First-principles data

1. GaAl2As3 (space group Imm2), -2.4% uniaxial strain along [100]: DFT (PBEsol) (remark: doubtful) electron effective mass 0.32 m_e
2. VNbCN (space group P3m1), +3% biaxial strain in the (0001) plane: SCAN volume 10.2 Å³/atom
3. LuNbO4 (space group Cmmm), at 1.5 GPa: PET-MAD-S 1.6 (machine-learned potential) volume 12.7 Å³/atom
4. Cd2SiMoO7 (space group Cm), -3% uniaxial strain along [010], other dimensions held: DFT (PBEsol) mean distance to the nearest neighbour 1.787 Å, shortest distance from Mo to its first shell of neighbours 1.769 Å, longest distance from Mo to its first shell of neighbours 1.828 Å
5. HfPtSi (space group F-43m), +2% uniaxial strain along [001]: LAK volume 19.0 Å³/atom [observed: unstrained HfPtSi (Pnma): volume = 15.91 Å³/atom (diffraction)]
6. MgSc2Ga2 (space group P4/mbm), +1.5% biaxial strain in the (001) plane: DFT (r2SCAN) density of states within about 0.2 eV of the Fermi level 0.672 states/eV per atom
7. HfMoSe2Te2, 2D form: AM05 (remark: doubtful) work function 4.98 eV
8. BiSc6AlN8 (space group Pmm2): MACE-MPA-0 (machine-learned potential) formation energy -1.40 eV/atom
9. TiTaAl2 (space group Pmmm), at 1.5 GPa: r²SCAN+rVV10 volume 16.0 Å³/atom
10. Ga4PAs2Sb (space group R3m): PET-OMAD-S (machine-learned potential) formation energy -0.25 eV/atom
11. wurtzite GaN (space group P6_3mc): PET-MAD-S 1.6+D3(BJ) (machine-learned potential) shear modulus (Hill average) 110.0 GPa, Young's modulus (Hill average) 277.1 GPa, elastic constant C11 353.0 GPa, elastic constant C12 130.3 GPa, elastic constant C13 95.08 GPa, elastic constant C33 387.2 GPa [observed: shear modulus = 121 GPa (wurtzite, single crystal, indentation), Young's modulus = 295 GPa (nanoindentation), C11 = 359.4 GPa (wurtzite, single crystal, 303 K, resonant ultrasound spectroscopy with laser-Doppler interferometry), C12 = 145 GPa (single crystal, 300 K), C13 = 106 GPa (wurtzite, single crystal, bulk), C33 = 393.8 GPa (wurtzite, 0 K, through-thickness acoustic resonance)]
12. BaPb2As2O8 (space group P1), +2% biaxial strain in the (010) plane, other dimensions held: DFT (PBE) electron effective mass 0.56 m_e